DFT results

According to AM05, Os [P6_3/mmc, no. 194] has a C33 of 913 GPa, a C44 of 282 GPa and a C66 of 282 GPa. In experiments on it, the C33 is 819.9 GPa (single crystal, 300 K), the C44 is 270 GPa (single crystal) and the C66 is 268 GPa (single crystal). At the rev-vdW-DF2 level, YCu2 [Imma, no. 74] shows a C33 of 123 GPa, a C44 of 16.7 GPa and a C66 of 18.5 GPa. According to PBE0, calcite (CaCO3) has a C33 of 87.9 GPa, a C44 of 34.9 GPa and a C66 of 47.0 GPa. As measured, it has a C33 of 85.57 GPa (calcite, single crystal, 300 K), a C44 of 32.65 GPa (calcite, single crystal, 298 K) and a C66 of 43.3 GPa (calcite, single crystal). At the SCAN level, Ti2InC MAX phase shows a C33 of 270 GPa, a C44 of 94.7 GPa and a C66 of 118 GPa.